We ran Boltzmann equation in r2SCAN on YAlTeO$_6$ [P$\bar{3}$1c, trigonal] and found that its Wigner coherence term as a fraction of the total lattice thermal conductivity at 300 K (r2SCAN, Boltzmann transport) is 2.75 %, its κ$_L$,max/κ$_L$,min at 300 K (r2SCAN, BTE) is 1.27, its 300 K lattice thermal conductivity (LTC) in the lowest-κ direction from r2SCAN Boltzmann transport calculations is 9.92 W/m-K, its average relative linewidth ⟨Γ/ω⟩ at 300 K from the r2SCAN phonon Boltzmann equation is 0.90 % and its κ$_l$,avg at T = 300 K (r²SCAN) is 11.7 W/m-K.
When KGd$_2$AgS$_4$ [Cmcm, orthorhombic] is calculated with Boltzmann equation in r2SCAN, the Wigner coherence term as a fraction of the total lattice thermal conductivity at 300 K (r2SCAN, Boltzmann transport) is 7.88 % and the r2SCAN average phonon linewidth-to-frequency ratio at 300 K is 3.4 %.
When stannite CuZn2GaSe4 [I-42m] is calculated with Boltzmann equation in r2SCAN, the Wigner coherence term as a fraction of the total lattice thermal conductivity at 300 K (r2SCAN, Boltzmann transport) is 1.84 %, the κ$_L$,max/κ$_L$,min at 300 K (r2SCAN, BTE) is 1.09, the 300 K lattice thermal conductivity (LTC) in the lowest-κ direction from r2SCAN Boltzmann transport calculations is 9.21 W/m-K, the average relative linewidth ⟨Γ/ω⟩ at 300 K from the r2SCAN phonon Boltzmann equation is 1.37 % and the r2SCAN BTE lattice thermal conductivity at 300 K, averaged over x, y and z is 9.47 W/m-K.
When Y3ONS2 [C2/m] is calculated with Boltzmann equation in r2SCAN, the Wigner coherence term as a fraction of the total lattice thermal conductivity at 300 K (r2SCAN, Boltzmann transport) is 2.48 %, the κ$_L$,max/κ$_L$,min at 300 K (r2SCAN, BTE) is 2.14, the lattice thermal conductivity along the least conductive direction at 300 K (r2SCAN) is 5.21 W/m-K, the average relative linewidth ⟨Γ/ω⟩ at 300 K from the r2SCAN phonon Boltzmann equation is 1.07 % and the r2SCAN BTE lattice thermal conductivity at 300 K, averaged over x, y and z is 7.67 W/m-K.
When ikunolite (Bi$_4$S$_3$) is calculated with Boltzmann equation in r2SCAN+rVV10, the Wigner coherence term as a fraction of the total lattice thermal conductivity at 300 K (r2SCAN, Boltzmann transport) is 13.00 % and the average frequency-normalised phonon broadening at 300 K from r2SCAN including dispersion interactions is 4.8 %.
We ran Boltzmann equation in r2SCAN on ferroelectric lithium niobate and found that its Wigner coherence term as a fraction of the total lattice thermal conductivity at 300 K (r2SCAN, Boltzmann transport) is 10.31 %, its lattice thermal conductivity anisotropy κ$_{max}$/κ$_{min}$ at 300 K (r2SCAN) is 1.36, its lattice thermal conductivity along the least conductive direction at 300 K (r2SCAN) is 4.08 W/m-K, its r2SCAN average phonon linewidth-to-frequency ratio at 300 K is 3.0 % and its r2SCAN BTE lattice thermal conductivity at 300 K, averaged over x, y and z is 4.56 W/m-K. Experimentally, it has a thermal conductivity of 4.18 W/(m K).
We ran Boltzmann equation in r2SCAN+rVV10 on telluronevskite (Bi$_3$TeSe$_2$) [P$\bar{3}$m1, trigonal] and found that its Wigner coherence term as a fraction of the total lattice thermal conductivity at 300 K (r2SCAN, Boltzmann transport) is 9.61 % and its r2SCAN average phonon linewidth-to-frequency ratio at 300 K is 3.3 %.
We ran Boltzmann equation in r2SCAN+rVV10 on Cu$_3$SbTe$_4$ [I$\bar{4}$2m, tetragonal] and found that its Wigner coherence term as a fraction of the total lattice thermal conductivity at 300 K (r2SCAN, Boltzmann transport) is 1.73 % and its average relative linewidth ⟨Γ/ω⟩ at 300 K from the r2SCAN phonon Boltzmann equation is 1.52 %.
When barium digermanate (BaGe$_2$O$_5$) [Cmce, orthorhombic] is calculated with Boltzmann equation in r2SCAN, the Wigner coherence term as a fraction of the total lattice thermal conductivity at 300 K (r2SCAN, Boltzmann transport) is 6.80 % and the average relative linewidth ⟨Γ/ω⟩ at 300 K from the r2SCAN phonon Boltzmann equation is 1.73 %.
We ran Boltzmann equation in r2SCAN on Ca3SiO [Pnma] and found that its Wigner coherence term as a fraction of the total lattice thermal conductivity at 300 K (r2SCAN, Boltzmann transport) is 14.82 %, its lattice thermal conductivity anisotropy κ$_{max}$/κ$_{min}$ at 300 K (r2SCAN) is 1.07, its lattice thermal conductivity along the least conductive direction at 300 K (r2SCAN) is 3.40 W/m-K, its r2SCAN average phonon linewidth-to-frequency ratio at 300 K is 2.5 % and its r2SCAN BTE lattice thermal conductivity at 300 K, averaged over x, y and z is 3.50 W/m-K.
We ran Boltzmann equation in r2SCAN on langasite-type Ba$_3$Fe$_3$TaSi$_2$O$_{14}$ and found that its Wigner coherence term as a fraction of the total lattice thermal conductivity at 300 K (r2SCAN, Boltzmann transport) is 19.65 % and its average relative linewidth ⟨Γ/ω⟩ at 300 K from the r2SCAN phonon Boltzmann equation is 3.02 %.
When YMoN$_2$ [Pnma, orthorhombic] is calculated with Boltzmann equation in r2SCAN, the Wigner coherence term as a fraction of the total lattice thermal conductivity at 300 K (r2SCAN, Boltzmann transport) is 0.92 % and the r2SCAN average phonon linewidth-to-frequency ratio at 300 K is 0.5 %.
When half-Heusler LiAlSi is calculated with Boltzmann equation in r2SCAN, the Wigner coherence term as a fraction of the total lattice thermal conductivity at 300 K (r2SCAN, Boltzmann transport) is 1.00 %, the κ$_L$,max/κ$_L$,min at 300 K (r2SCAN, BTE) is 1.00, the 300 K lattice thermal conductivity (LTC) in the lowest-κ direction from r2SCAN Boltzmann transport calculations is 20.45 W/m-K, the average relative linewidth ⟨Γ/ω⟩ at 300 K from the r2SCAN phonon Boltzmann equation is 0.70 % and the κ$_l$,avg at T = 300 K (r²SCAN) is 20.45 W/m-K.
We ran Boltzmann equation in r2SCAN+rVV10 on Sc$_2$TeS$_2$ [Immm, orthorhombic] and found that its Wigner coherence term as a fraction of the total lattice thermal conductivity at 300 K (r2SCAN, Boltzmann transport) is 2.33 %, its κ$_L$,max/κ$_L$,min at 300 K (r2SCAN, BTE) is 1.55, its 300 K lattice thermal conductivity (LTC) in the lowest-κ direction from r2SCAN Boltzmann transport calculations is 5.33 W/m-K, its average relative linewidth ⟨Γ/ω⟩ at 300 K from the r2SCAN phonon Boltzmann equation is 2.98 % and its r2SCAN BTE lattice thermal conductivity at 300 K, averaged over x, y and z is 6.83 W/m-K.
When stannite-type Cu$_2$CdSiTe$_4$ is calculated with Boltzmann equation in r2SCAN, the Wigner coherence term as a fraction of the total lattice thermal conductivity at 300 K (r2SCAN, Boltzmann transport) is 2.00 %, the κ$_L$,max/κ$_L$,min at 300 K (r2SCAN, BTE) is 1.29, the 300 K lattice thermal conductivity (LTC) in the lowest-κ direction from r2SCAN Boltzmann transport calculations is 4.11 W/m-K, the average relative linewidth ⟨Γ/ω⟩ at 300 K from the r2SCAN phonon Boltzmann equation is 1.50 % and the κ$_l$,avg at T = 300 K (r²SCAN) is 4.9 W/m-K.
We ran Boltzmann equation in r2SCAN on Ca$_2$CdAs$_2$ [Cmc2$_1$, orthorhombic] and found that its Wigner coherence term as a fraction of the total lattice thermal conductivity at 300 K (r2SCAN, Boltzmann transport) is 8.00 %, its κ$_L$,max/κ$_L$,min at 300 K (r2SCAN, BTE) is 1.65, its 300 K lattice thermal conductivity (LTC) in the lowest-κ direction from r2SCAN Boltzmann transport calculations is 1.51 W/m-K, its average relative linewidth ⟨Γ/ω⟩ at 300 K from the r2SCAN phonon Boltzmann equation is 2.20 %, its r2SCAN BTE lattice thermal conductivity at 300 K, averaged over x, y and z is 1.91 W/m-K and its mean phonon thermal conductivity κ$_{ph}$ at 300 K and 20 nm grain size calculated with the r2SCAN functional is 0.9 W/m-K.
When HgZn3O4 [Pmn21] is calculated with Boltzmann equation in r2SCAN, the Wigner coherence term as a fraction of the total lattice thermal conductivity at 300 K (r2SCAN, Boltzmann transport) is 5.22 %, the lattice thermal conductivity anisotropy κ$_{max}$/κ$_{min}$ at 300 K (r2SCAN) is 1.56, the lattice thermal conductivity along the least conductive direction at 300 K (r2SCAN) is 3.48 W/m-K, the r2SCAN average phonon linewidth-to-frequency ratio at 300 K is 2.0 % and the r2SCAN BTE lattice thermal conductivity at 300 K, averaged over x, y and z is 4.52 W/m-K.
When kesterite-type copper zinc germanium sulfide is calculated with Boltzmann equation in r2SCAN+rVV10, the Wigner coherence term as a fraction of the total lattice thermal conductivity at 300 K (r2SCAN, Boltzmann transport) is 1.44 %, the κ$_L$,max/κ$_L$,min at 300 K (r2SCAN, BTE) is 1.02, the 300 K lattice thermal conductivity (LTC) in the lowest-κ direction from r2SCAN Boltzmann transport calculations is 9.21 W/m-K, the average relative linewidth ⟨Γ/ω⟩ at 300 K from the r2SCAN phonon Boltzmann equation is 2.35 % and the r2SCAN BTE lattice thermal conductivity at 300 K, averaged over x, y and z is 9.30 W/m-K.
When beta-ZnP2 [P21/c] is calculated with Boltzmann equation in r2SCAN, the Wigner coherence term as a fraction of the total lattice thermal conductivity at 300 K (r2SCAN, Boltzmann transport) is 0.84 %, the κ$_L$,max/κ$_L$,min at 300 K (r2SCAN, BTE) is 1.19, the lattice thermal conductivity along the least conductive direction at 300 K (r2SCAN) is 17.2 W/m-K, the average relative linewidth ⟨Γ/ω⟩ at 300 K from the r2SCAN phonon Boltzmann equation is 0.86 % and the r2SCAN BTE lattice thermal conductivity at 300 K, averaged over x, y and z is 18.49 W/m-K. Experiment gives ZnP2 (P41212) a thermal conductivity of 14 W/(m K) (single crystal, 300 K).
We ran Boltzmann equation in r2SCAN+rVV10 on LaY$_3$S$_6$ [P2$_1$/m, monoclinic] and found that its Wigner coherence term as a fraction of the total lattice thermal conductivity at 300 K (r2SCAN, Boltzmann transport) is 5.90 %, its κ$_L$,max/κ$_L$,min at 300 K (r2SCAN, BTE) is 1.80, its 300 K lattice thermal conductivity (LTC) in the lowest-κ direction from r2SCAN Boltzmann transport calculations is 2.85 W/m-K, its average relative linewidth ⟨Γ/ω⟩ at 300 K from the r2SCAN phonon Boltzmann equation is 1.40 % and its r2SCAN BTE lattice thermal conductivity at 300 K, averaged over x, y and z is 3.89 W/m-K.
We ran Boltzmann equation in r2SCAN on Zn$_2$ZrO$_4$ [P4$_3$22, tetragonal] and found that its Wigner coherence term as a fraction of the total lattice thermal conductivity at 300 K (r2SCAN, Boltzmann transport) is 17.32 %, its κ$_L$,max/κ$_L$,min at 300 K (r2SCAN, BTE) is 1.15, its 300 K lattice thermal conductivity (LTC) in the lowest-κ direction from r2SCAN Boltzmann transport calculations is 3.40 W/m-K, its average relative linewidth ⟨Γ/ω⟩ at 300 K from the r2SCAN phonon Boltzmann equation is 4.43 % and its κ$_l$,avg at T = 300 K (r²SCAN) is 3.57 W/m-K.
When ZnBeSi$_2$N$_4$ [I$\bar{4}$, tetragonal] is calculated with Boltzmann equation in r2SCAN, the Wigner coherence term as a fraction of the total lattice thermal conductivity at 300 K (r2SCAN, Boltzmann transport) is 0.23 %, the κ$_L$,max/κ$_L$,min at 300 K (r2SCAN, BTE) is 1.25, the 300 K lattice thermal conductivity (LTC) in the lowest-κ direction from r2SCAN Boltzmann transport calculations is 48.90 W/m-K, the average relative linewidth ⟨Γ/ω⟩ at 300 K from the r2SCAN phonon Boltzmann equation is 0.35 % and the κ$_l$,avg at T = 300 K (r²SCAN) is 53.0 W/m-K.
We ran Boltzmann equation in r2SCAN on zinc-blende cadmium sulfide and found that its Wigner coherence term as a fraction of the total lattice thermal conductivity at 300 K (r2SCAN, Boltzmann transport) is 0.69 %, its κ$_L$,max/κ$_L$,min at 300 K (r2SCAN, BTE) is 1.00, its 300 K lattice thermal conductivity (LTC) in the lowest-κ direction from r2SCAN Boltzmann transport calculations is 15.21 W/m-K, its average relative linewidth ⟨Γ/ω⟩ at 300 K from the r2SCAN phonon Boltzmann equation is 0.80 % and its r2SCAN BTE lattice thermal conductivity at 300 K, averaged over x, y and z is 15.21 W/m-K. Experiment gives CdS (P63mc) a thermal conductivity of 0.2 W/(cm K), or 20 W/(m K) (300 K).
We ran Boltzmann equation in r2SCAN on Ca$_2$HoTaO$_6$ [P2$_1$/c, monoclinic] and found that its Wigner coherence term as a fraction of the total lattice thermal conductivity at 300 K (r2SCAN, Boltzmann transport) is 17.64 %, its κ$_L$,max/κ$_L$,min at 300 K (r2SCAN, BTE) is 1.14, its lattice thermal conductivity along the least conductive direction at 300 K (r2SCAN) is 2.97 W/m-K, its average relative linewidth ⟨Γ/ω⟩ at 300 K from the r2SCAN phonon Boltzmann equation is 3.15 % and its r2SCAN BTE lattice thermal conductivity at 300 K, averaged over x, y and z is 3.12 W/m-K.